{"compound": "HfSe2", "space_group": "P21/c", "experiment": "HfSe2 (1T, P-3m1): smallest direct gap 2.02 eV (reflectivity)", "method": "HSE06 hybrid DFT", "calculated smallest valence-to-conduction band gap at the same k-point [eV]": 1.560}
{"compound": "Ni2K2CsO4", "space_group": "Cmcm", "method": "PBE+U", "heat of formation [eV per atom]": -1.28}